{"compound": "monoclinic KScGeTe3", "space_group": "P21/m, no. 11", "method": "r2SCAN+rVV10", "volume [Å³/atom]": 32}
{"compound": "rhombohedral La2MgNi9", "space_group": "R3m, no. 160", "method": "DFT-r2SCAN", "volume [Å³/atom]": 14}
{"compound": "tetragonal HfFe4Al8", "space_group": "I4/mmm, no. 139", "method": "DFT-r2SCAN", "volume [Å³/atom]": 14}
{"compound": "tetragonal DyRu2Si2", "space_group": "I4/mmm, no. 139", "method": "DFT-r2SCAN", "volume [Å³/atom]": 16, "expt.": "volume = 16.04 Å³/atom (diffraction)"}